Simulation summary

1. orthorhombic LiAuSe [No. 63]: BEEF-vdW (remark: doubtful: it relaxed to a cell whose proportions differ from the given one's by over 8%) mean atomic volume 25.8 Å³/atom
2. tetragonal UPd₂Ge₂ [No. 139]: GGA-PBEsol mean atomic volume 17.5 Å³/atom
3. hexagonal MoAu₂ [No. 191]: EAM (force field) mean atomic volume 17.5 Å³/atom
4. KBiSeTe [R3m]: HSE mean atomic volume 33.7 Å³/atom
5. triclinic C₆Al₂Cl₁₀N₂S₄ [No. 2], at 0.5 GPa: r2SCAN+D3(BJ) mean atomic volume 21.1 Å³/atom [experimental value: C6Al2Cl10N2S4 (P-1) at ambient pressure: volume = 22.63 Å³/atom (293 K, diffraction)]
6. rhombohedral CaLa₂SnO₆ [No. 148]: HSE mean atomic volume 14.6 Å³/atom
7. tetragonal Na₂UF₈ [No. 139], +2.4% biaxial strain in the (001) plane: r2SCAN+D3(BJ)+SOC mean atomic volume 14.6 Å³/atom
8. wolframite-type ScTaO4 [P2/c]: GGA-PBEsol mean atomic volume 11.6 Å³/atom
9. rhombohedral Zr₂Ti₅C₃N₄ [No. 160], +1.2% biaxial strain in the (0001) plane: PET-OMat-S (machine-learned potential) mean atomic volume 10.8 Å³/atom
10. hexagonal ZnS: TM mean atomic volume 19.4 Å³/atom [experimental value: volume = 19.81 Å³/atom (diffraction)]
11. CsPCl6 [F-43m]: MS-B86bl mean atomic volume 41.0 Å³/atom
12. monoclinic Cu₂Fe₂TeO₆ [No. 12]: r²SCAN mean atomic volume 11.7 Å³/atom